Computed values

According to DFT-HSE06, orthorhombic CuNb5 (space group Cmmm) (remark: without LO-TO splitting) has a highest zone-center phonon frequency of 225 cm-1. According to DFT-r2SCAN, hexagonal C2V (space group P6/mmm) (using the VB2 cell parameters) has a net magnetic moment of 0.3 μB/atom. According to DFT-r2SCAN, orthorhombic CHf2N (space group Pmmn) has an electron-phonon coupling constant λ of 0.370 and an electrons' mean free path at 300 K of 11.82 nm. At the DFT-r2SCAN level, orthorhombic CsCuSe (space group Cmcm) (ε_[100] = -1.2%, uniaxial) shows a lattice constant a of 5.470 Å, a lattice constant b of 15.53 Å, a lattice constant c of 5.161 Å, a density of 4.172 g/cm³, a mean distance to the nearest neighbour of 2.734 Å and a shortest distance from Se to its first shell of neighbours of 2.268 Å. At the DFT-r2SCAN level, tetragonal BiBrCd4STe (space group I-4m2) (using the Ca4BiTeSBr cell parameters) shows a theoretical band gap of 0.0 eV. At the DFT-HSE06 level, rhombohedral Al7As2Sb5 (space group R3m) (ε_[11-20] = +1%, uniaxial) shows a lattice constant a of 4.269 Å, a lattice constant c of 73.05 Å, a density of 4.068 g/cm³, a mean distance to the nearest neighbour of 2.579 Å, a shortest distance from As to its first shell of neighbours of 2.470 Å and a longest distance from As to its first shell of neighbours of 2.578 Å. According to SevenNet-l3i5 (machine-learned potential), trigonal Hf2Mo (space group P-3m1) has a bulk modulus of 129 GPa. At the WC level, orthorhombic Ca4SeTe3 (space group Cmmm) shows a formation energy of -1.7 eV/atom. At the DFT-r2SCAN level, orthorhombic SnZr2 (space group Cmmm) shows a density of 7.480 g/cm³, a mean distance to the nearest neighbour of 3.037 Å, a lattice constant a of 4.523 Å, a lattice constant b of 14.55 Å, a lattice constant c of 4.063 Å and a mean distance from the Zr site to its 12 nearest neighbours of 3.172 Å. According to HISS, Na2MnSnCl6 (space group R3) has a volume of 26 Å³/atom. At the DFT-PBEsol level, YGe2NbO8 (space group I-4) shows an elastic constant C33 of 275.7 GPa, an elastic constant C44 of 58.24 GPa, a Poisson's ratio (Hill average) of 0.334, a longitudinal speed of sound in a polycrystal of 7.175 km/s, a transverse speed of sound in a polycrystal of 3.584 km/s and an elastic Debye temperature of 546.0 K. According to r2SCAN+D3(BJ), hexagonal BaHIO (space group P63mc) has a formation energy of -2.1 eV/atom. At the DFT-r2SCAN level, orthorhombic Si5Sn (space group Imm2) (ε_[001] = -4.5%, uniaxial) (remark: doubtful: the gap is so narrow that the bands may be crossed or inverted) shows a theoretical smallest direct gap of 0.701 eV. At the MS1 level, 2H-niobium disulphide (+2.25% shear, axes [1-100] and [0001]) shows a density of states within about 0.2 eV of the Fermi level of 0.885 states/eV per atom. According to RPA@r2SCAN, GaB3N4 (space group P-43m) has a formation energy of -0.8 eV/atom. At the DFT-PBEsol level, orthorhombic Co5IrNb2 (space group Amm2) shows a volume of 12 Å³/atom. According to PET-MAD-S 1.6+D3(BJ) (machine-learned potential), monoclinic CdK2STe3Th (space group Pm) has a shear modulus (Hill average) of 14.44 GPa, a Young's modulus (Hill average) of 35.88 GPa, a highest zone-centre vibration of the computed cell of 368.9 cm⁻¹, a Poisson's ratio (Hill average) of 0.242, a longitudinal speed of sound in a polycrystal of 2.915 km/s and a transverse speed of sound in a polycrystal of 1.700 km/s. In the lab, Al0.5Ga0.5N (alloy, P63mc) shows an electron mobility of 74 cm²/(V s) (film, 4.4e+18 carriers per cm³, n-type, Si-In co-doped) and an electron mobility of 33.6 cm²/(V s) (film, doped, 1.4e+18 carriers per cm³, 295 K, Hall mobility, van der Pauw Hall effect). In the lab, Al0.5Ga0.5N (alloy, wurtzite, P63mc) shows a hole mobility of 2.7 cm²/(V s) (film, 2.2e+17 carriers per cm³, p-type, Mg-doped, on AlN/sapphire template). At the PBEsol on HSE06 bands + spin-orbit coupling level, GaAlN2 (space group R3m) shows an electron mobility at 300 K (mean over directions) of 1404 cm²/(V s), an electron mobility at 300 K (in the basal plane) of 1395 cm²/(V s), an electron mobility at 300 K (along c) of 1422 cm²/(V s), a hole mobility at 300 K (mean over directions) of 65.06 cm²/(V s), a hole mobility at 300 K (in the basal plane) of 89.17 cm²/(V s) and a hole mobility at 300 K (along c) of 16.82 cm²/(V s). According to DFT-HSE06, tetragonal Al4ScV2 (space group I4/mmm) has a density of states within about 0.2 eV of the Fermi level of 0.316 states/eV per atom. At the GW (G0W0 from r2SCAN) level, tetragonal K2Na2SSe (space group P4mm) shows a theoretical smallest direct gap of 3.353 eV. At the PBEsol+U level, monoclinic Ge3Ni2O8 (space group C2/m) shows a net magnetic moment of 0.3 μB/atom. According to r2SCAN+rVV10, Ag2HgSnSe4 (space group I-42m) has a formation energy of -0.3 eV/atom. According to DFT-r2SCAN, monoclinic HfPtRuSb2Ti (space group Cc) (remark: doubtful) has a static dielectric constant of 25. According to DFT-PBEsol, tetragonal AuIrSn4 (space group P4/mmm) (remark: without LO-TO splitting) has a highest zone-center phonon frequency of 174 cm-1. At the DFT-HSE06 level, tetragonal Ga2MgSrZn (space group I-4m2) shows a lowest optical phonon at the zone centre (negative if imaginary) of 92.29 cm⁻¹. According to DFT-r2SCAN, trigonal InMgSnZn (space group P3m1) has a formation energy of 0.0 eV/atom. In experiments on GeO2 (P42/mnm), the electronic permittivity is 4.1 (in the basal plane) and the refractive index is 2.05 (tetragonal, rutile). In experiments on GeO2 (hexagonal, P3121), the size of the birefringence is 0.04. According to SOGGA, rutile germanium oxide (space group P42/mnm) has a lowest optical phonon at the zone centre (negative if imaginary) of 149.2 cm⁻¹, a mean electronic relative permittivity of 4.384, a long-wavelength refractive index (mean over directions) of 2.094 and a birefringence (extraordinary less ordinary index) of 0.068. According to DFT-HSE06, CaAgCuSi2 (space group F222) has a volume of 18 Å³/atom. According to SevenNet-l3i5 (machine-learned potential), tetragonal CdCo2P2 (space group I4/mmm) has a shear modulus (Hill average) of 34.40 GPa, a Young's modulus (Hill average) of 95.74 GPa, an elastic constant C11 of 223.2 GPa, an elastic constant C12 of 119.7 GPa, an elastic constant C13 of 101.6 GPa and an elastic constant C33 of 234.8 GPa. At the PBEsol+SOC level, hexagonal PtB (platinum monoboride) (space group P63/mmc) shows a density of states within about 0.2 eV of the Fermi level of 0.471 states/eV per atom. When BP (F-43m) is measured, the electronic permittivity is 8.2 (zinc-blende) and the refractive index is 3. At the BLYP level, zinc blende boron phosphide shows a mean electronic relative permittivity of 8.762, a long-wavelength refractive index (mean over directions) of 2.960 and a birefringence (extraordinary less ordinary index) of 0.000. At the HSE06+D3(BJ) level, monoclinic Bi2O4Sr (space group C2/m) ((100) plane strained biaxially by -0.75%) shows a volume of 17 Å³/atom.